DFT results

crystal & symmetry & system & functional & remark & computed smallest direct gap [eV] & experimental value \\
\hline
CsNa$_{2}$F$_{3}$ & Immm & - & LDA & - & 5.348 & - \\
CdZn3Se2Te2 & P3m1 & - & r2SCAN+D3(BJ)-ATM & - & 0.441 & - \\
Ca$_{5}$As$_{4}$P$_{4}$ & C2/m & (010) face, 18.1 Å film & r2SCAN+D3(BJ) & - & 1.438 & - \\
ZnV2O6 & Amm2 & (110) surface, 7.4 Å film & HSE & - & 3.696 & bulk ZnV2O6 (C2/m): smallest direct gap = 2.6 eV (powder, diffuse reflectance) \\
La2OSe2 & Cmc21 & (110) surface, 16.1 Å film & optPBE-vdW & - & 1.624 & - \\
MgLa2O4 & Cmce & (110) surface, 10.0 Å film & LDA & - & 3.212 & - \\
monoclinic ZrO2 & P21/c & (110) surface, 7.3 Å film & r²SCAN & - & 4.328 & bulk ZrO2 (monoclinic, P21/c): smallest direct gap = 5.3 eV (electron energy loss spectroscopy) \\
Rb$_{2}$MgCl$_{2}$Br$_{2}$ & I4/mmm & (001) face, 8.4 Å film & HSEsol & - & 5.652 & - \\
Cd2Zn3S5 & C2 & - & vdW-DF3-opt2 & - & 1.367 & - \\
ZrMo$_{2}$SiC$_{4}$ & P3m1 & (11$\bar{2}$0) face, 6.8 Å film & HSE & doubtful & 0.397 & - \\
CdZn$_{4}$S$_{3}$Se$_{2}$ & I$\bar{4}$m2 & - & HSE & - & 2.449 & - \\
CdGeN$_{2}$ & - & slab model of the (010) surface, about 14 Å thick (on the ordered crystal's own axes), with Mg for the outermost Cd & HISS & - & 3.058 & - \\
2H delafossite CuAlO$_{2}$ & - & (10$\bar{1}$0) face, 12.3 Å film & GGA-PBEsol & - & 2.032 & - \\
Sn$_{2}$Te$_{5}$ & C2/m & - & HSE & - & 1.114 & - \\
LiLa2SbO6 & P21/c & (010) surface, 11.5 Å film & HSEsol+SOC & - & 4.074 & - \\
Cs$_{2}$Ga$_{2}$As$_{2}$O & - & slab model of the (110) surface, about 8 Å thick (on the ordered crystal's own axes), with K for the outermost Cs & HISS & - & 2.273 & - \\
SrHN & I4mm & - & rev-vdW-DF2 & - & 1.842 & - \\
Pb$_{5}$Se$_{2}$Te$_{3}$ & I4/mmm & (100) face, 4.5 Å film & LDA & - & 1.157 & - \\
La$_{2}$GeI$_{2}$ & R$\bar{3}$m & - & HSE & - & 0.776 & - \\
SrMg2As2 & P-3m1 & - & HSE & - & 2.317 & - \\
Sc2GeTe4 & I-4m2 & - & HSEsol & - & 0.829 & - \\
CsPdO$_{6}$I & P312 & (11$\bar{2}$0) face, 7.7 Å film & r²SCAN & - & 0.440 & - \\
CaTlSCl & R3m & two-dimensional crystal, 2 layers & LDA & - & 1.261 & - \\
ScSbSe2Te & Cm & sheet, 2 layers & r2SCAN+rVV10 & - & 0.465 & - \\